DFT results

According to revPBE, Ca2Zn3Si [No. 166] (using the Ca2Hg3Si cell parameters) has a D(E) averaged from about 0.2 eV below to about 0.2 eV above E_F of 0.594 states/eV per atom.

At the GLLB-SC level, ordered Cd0.5Mg0.5Te [No. 156] ((0001) in-plane biaxial strain of +1.6%, no out-of-plane cell relaxation) shows an electron effective mass of 0.14 m₀.

According to DFT-PBE, TiSi2O6 [C2] has an average Ti-site bond length (4 nearest neighbors) of 1.814 angstrom.

At the DFT-PBEsol level, a sheet of Sb2STe2 (+0.75% biaxial strain in its plane) (remark: doubtful) shows a conduction band minimum below the vacuum level of 4.98 eV.

At the DFT (r2SCAN) level, Pb3SSe2 [No. 12] (+1.2% (001) biaxial strain) (remark: doubtful) shows a calculated VBM–CBM gap of 0.55 eV.

According to PBE+U, Rb2LiNi3F12 [No. 12] has a cell volume per atom of 14.2 Å³/atom.

Experimentally, Mo (Im-3m) has a C44 of 110 GPa (bcc, single crystal, 298 K). At the revPBE level, bcc Mo shows an elastic stiffness c44 of 98.89 GPa.

At the DFT-PBE level, SrCaTa2O6 [No. 123] shows a formation energy from the elements of -2.82 eV atom⁻¹.

At the DFT (r2SCAN) level, Cr4TiCN4 [No. 156] shows a calculated VBM–CBM gap of 0.00 eV.

Measurements on RbCl (Fm-3m) find a highest zone-centre phonon of 118 cm⁻¹ (film, far-infrared transmission). At the DFT-PBEsol level, RbCl [No. 221] (uniaxial [110] strain of +2.4%) (remark: without LO-TO splitting) shows an ω_max(Γ) of 110 cm-1.

At the DFT-PBEsol level, WMo3 [P2/m] shows a D(E) averaged from about 0.4 eV below to about 0.4 eV above E_F of 0.611 states/eV per atom.

According to DFT-PBEsol, LiMgH2 [No. 123] (under 10 GPa pressure) has an elastic stiffness c13 of 30.10 GPa, an elastic stiffness c33 of 109.9 GPa, an elastic stiffness c44 of 9.91 GPa, a Voigt-Reuss-Hill Poisson ratio ν_VRH of 0.349, a v_L (polycrystal) of 8.251 km/s and a transverse sound velocity v_t of the polycrystalline aggregate of 3.975 km/s.

According to DFT (LDA), ordered Si0.5Sn0.5 [No. 8] has a calculated VBM–CBM gap of 0.00 eV.

At the vdW-DF-C09 level, Ti2HfCN2 [No. 71] shows a D(E) averaged from about 0.2 eV below to about 0.2 eV above E_F of 0.331 states/eV per atom.

At the DFT-PBE level, a 2D form of HfSTe shows a lowest ω_opt(Γ) (< 0 if imaginary) of 85.91 cm-1.

According to SevenNet-l3i5 (machine-learned potential), RuCo [Pm] (remark: without LO-TO splitting) has an ω_max(Γ) of 309 cm-1.

At the DFT-PBE level, ZrNb5N6 [No. 155] (remark: doubtful: the average over energy may be far from the value at the Fermi level itself, and can even change the other way) shows a D(E) averaged from about 0.4 eV below to about 0.4 eV above E_F of 0.289 states/eV per atom.

Experiment gives SiC (β (cubic), F-43m) a bulk modulus of 224 GPa. According to revPBE, 2H-SiC [P63mc] (started as wurtzite) has a bulk modulus K of 212 GPa.

According to DFT (r2SCAN), D0a MoNi3 has a D(E) averaged from about 0.2 eV below to about 0.2 eV above E_F of 0.730 states/eV per atom.

According to GFN1-xTB (tight binding), ordered GaP0.5As0.5 [No. 115] (using the In2PAs cell parameters) has a lowest ω_opt(Γ) (< 0 if imaginary) of 81.93 cm-1.

At the MACE-MPA-0 (machine-learned potential) level, Li2NbPO6 [No. 146] shows a cell volume per atom of 10.1 Å³/atom.

As measured, TiO2 (phase not stated) has a formation enthalpy of -3.264 eV/atom (298 K). According to DFT (LDA), TiO2 [No. 137] (remark: doubtful: it includes the strain energy of another functional's geometry) has a formation energy from the elements of -3.34 eV atom⁻¹.

According to EAM (force field), Fe5Co3Ni2 [No. 65] ((001) in-plane biaxial strain of +2%, no out-of-plane cell relaxation) has an E(ε) − E(0) of 7.853 meV atom⁻¹ and an average in-plane stress (tensile positive) of 5.322 GPa.

At the DFT-PBEsol level, WMn [No. 65] shows a cell parameter a of 3.099 angstrom, a b-axis length of 4.281 angstrom, a unit-cell parameter c of 4.053 angstrom, a density of 14.75 g/cm^3 and a mean nearest-neighbour distance of 2.551 angstrom.